Formula, Symmetry, System, measured, Functional, Remark, Result
rhombohedral ZrSeS, "R3m, No. 160", 4:4 superlattice, "ZrSeS (alloy, P-3m1): band gap = 1.32 eV (optical absorption)", rev-vdW-DF2, doubtful: the gap is so narrow that the bands may be crossed or inverted, calculated band gap 0.04 eV
trigonal Hf4S2Se5Te, "P3m1, No. 156", -, -, r2SCAN+D3(BJ), -, D_calc 7.205 g/cm^3; nearest-neighbor distance averaged over all atoms 2.637 Å; a 3.735 Å; lattice parameter c 24.81 Å; average distance from Hf to its 6 nearest neighbors 2.657 Å
MgZnSi, Pmmn, 2 + 2 superlattice, -, DFT (PBEsol), -, average DOS within approximately ±0.4 eV of the Fermi level 0.202 states/eV per atom; Voigt–Reuss–Hill shear modulus 33.23 GPa; E_Hill 85.33 GPa; polycrystalline Poisson's ratio ν (Hill average) 0.284; longitudinal wave velocity of the polycrystalline aggregate 5.614 km s⁻¹; isotropic aggregate V_S 3.083 km s⁻¹
monoclinic HfLi2AgAuHg, "Pm, No. 6", 1:1 superlattice, -, hybrid DFT (HSE06), -, calculated band gap 0.00 eV
monoclinic La2NiPtCu4, "Pc, No. 7", 2:2 superlattice, -, DFT (r2SCAN), -, average DOS within approximately ±0.4 eV of the Fermi level 0.490 states/eV per atom
AlGaSnBi2, P4/nmm, 1 + 1 superlattice, -, MS-PBEl, -, average DOS within approximately ±0.4 eV of the Fermi level 0.507 states/eV per atom
Ag4Au2InSn, P3m1, 2 + 2 superlattice, -, PBEsol+D3(BJ), doubtful: it includes the strain energy of another functional's geometry, ΔE_f 0.05 eV/atom
monoclinic RuSiTe4, "P21/c, No. 14", 1:1 superlattice, -, BEEF-vdW, -, average DOS within approximately ±0.4 eV of the Fermi level 0.419 states/eV per atom
Fe3CuBi4Te4, Pm, -, -, hybrid DFT (HSE06), not the ground state, average DOS within approximately ±0.4 eV of the Fermi level 0.166 states/eV per atom; spin polarisation near the Fermi level -51.90 %; max. atomic spin moment m_s 3.251 Bohr magnetons
hexagonal HfGa2, "P6/mmm, No. 191", -, -, RPA@r2SCAN, -, ΔE_f -0.32 eV/atom
orthorhombic Cs2Cu2SSe, "Amm2, No. 38", -, -, PET-MAD-S 1.6 (machine-learned potential), -, Voigt–Reuss–Hill shear modulus 6.86 GPa; E_Hill 17.96 GPa; polycrystalline Poisson's ratio ν (Hill average) 0.310; longitudinal wave velocity of the polycrystalline aggregate 2.510 km s⁻¹; isotropic aggregate V_S 1.317 km s⁻¹; Debye temperature Θ_D from the average sound velocity 133.7 K
zinc monoselenide, -, -, "hole mass = 0.6 m_e (zincblende, 300 K)", hybrid DFT (HSE06), -, harmonic mean of the directional hole effective masses 0.286 m₀
orthorhombic Zr2CoNiGe2, "Pmc21, No. 26", 1:1 superlattice, -, SevenNet-0 (machine-learned potential), -, ΔE_f -0.77 eV/atom
orthorhombic TiSnS4, "P2221, No. 17", 2:2 superlattice, -, DFT (PBEsol), -, harmonic mean of the directional hole effective masses 1.527 m₀
monoclinic wolframite scandium orthoniobate, -, -, -, DFT-LDA, -, electron effective mass 1.62 m₀
SrCaIr2O6, C2/m, 2 + 2 superlattice, -, DFT (PBEsol), -, average DOS within approximately ±0.4 eV of the Fermi level 0.487 states/eV per atom; spin polarisation near the Fermi level -2.39 %; max. atomic spin moment m_s 0.282 Bohr magnetons